Calculated properties

According to LDA, Li5AgCl6 in C2/m has a volume per atom of 16.2 Å³/atom. According to LDA, ZrSiO<sub>4</sub> in F-43m, #216 has a volume per atom of 22.9 Å³/atom. In the lab, ZrSiO4 (I41/amd) shows a volume of 10.95 Å³/atom (diffraction). At the PET-OMAD-S (machine-learned potential) level, InB<sub>7</sub>P<sub>5</sub>As<sub>3</sub> in Cm, #8 shows a volume per atom of 13.7 Å³/atom. According to PBEsol, PbTiO<sub>2</sub>Te in Pmm2, #25 has a volume per atom of 20.1 Å³/atom. At the vdW-DF-cx level, Hf<sub>2</sub>ZrTi<sub>2</sub>N<sub>5</sub> in Imm2, #44 (+3% equibiaxial strain in (001)) shows a volume per atom of 11.3 Å³/atom. At the PBE level, VMo<sub>2</sub>TaC<sub>4</sub> in R3m, #160 (-1.5% equibiaxial strain in (10-10)) shows a volume per atom of 10.1 Å³/atom. At the MACE-MPA-0 (machine-learned potential) level, In<sub>2</sub>Al<sub>3</sub>P<sub>2</sub>As<sub>3</sub> in R3m, #160 (-1.5% equibiaxial strain in (11-20)) shows a volume per atom of 24.0 Å³/atom. At the PBEsol level, HfV2TiSi4 in Pmm2 (at 10 GPa) shows a volume per atom of 13.3 Å³/atom.